Computed values

- HfSn₃S₃Se₅ in Pm: PET-OMat-S+D3(BJ) (machine-learned potential) compression modulus 34 GPa
- LuYNi4Si4 in C2/m: WC DOS within ~0.2 eV of E_F 0.605 states/eV per atom
- beta-Si₃N₄: r²SCAN (remark: doubtful: it includes the strain energy of another functional's geometry) formation energy -1.22 eV per atom [experiment: formation enthalpy = -828 kJ/mol (powder, 298.15 K, fluorine combustion calorimetry)]
- AgZnF₃ in Pnma: SevenNet-0 (machine-learned potential) formation energy -1.75 eV per atom
- paraelectric LiTaO₃: SevenNet-0 (machine-learned potential) modulus of rigidity (Hill average) 87.12 GPa, aggregate Young's modulus Y (VRH) 215.9 GPa, C11 256.1 GPa, C12 62.93 GPa, C13 92.09 GPa, C33 233.1 GPa [experiment: LiTaO3 (R3c): Young's modulus = 200 GPa (approximate value); LiTaO3 (trigonal, R3c): shear modulus = 92.02 GPa (298 K, Hill average of measured adiabatic single-crystal elastic constants)]
- TiRu₂IrO₈ in Cmm2: PET-OMat-S (machine-learned potential) (remark: without LO-TO splitting) highest optical phonon frequency at Γ 706 cm⁻¹
- LiInO2 in P4/mmm, started as P4mm: MACE-MPA-0 (machine-learned potential) volume 10.6 Å³/atom
- TaNiSi₂ in P4/mmm: GGA-PBEsol mass density 9.331 g/cm³, mean distance to the closest neighbouring atom 2.613 Å, length of lattice vector a 3.874 Å, length of lattice vector c 3.508 Å, mean distance between the tantalum site and the 12 closest atoms 2.655 Å
- AlVSe₄ in I4̄: GGA-PBEsol (remark: doubtful: the gap is so narrow that the bands may be inverted) conduction-band effective mass 0.70 m0
- zincblende SnGe, +3% biaxial strain in the (001) plane, other dimensions held: GGA-PBEsol (remark: without LO-TO splitting) highest optical phonon frequency at Γ 211 cm⁻¹
- Cs₂NaI₃ in P3̄m1: PET-MAD-S 1.6 (machine-learned potential) volume 48.3 Å³/atom
- Ga₂GeSiO₇ in Cm: SCAN (remark: doubtful) hole effective mass m_h* harmonically averaged over directions 2.200 m0
- TaNbC₂ in P4/mmm, +0.75% uniaxial strain along [110]: PET-OMat-S (machine-learned potential) lowest optical-branch frequency at the BZ center (negative for an imaginary mode) 162.2 cm⁻¹
- Ge₃Si₃N₈ in P6̄, +0.5% biaxial strain in the (0001) plane: optB88-vdW conduction-band effective mass 0.36 m0
- A15 Nb3Si in Pm-3n, at 8 GPa: r²SCAN DOS within ~0.2 eV of E_F 1.188 states/eV per atom
- Ge₅Si₃ in P3m1: AM05 volume 21.9 Å³/atom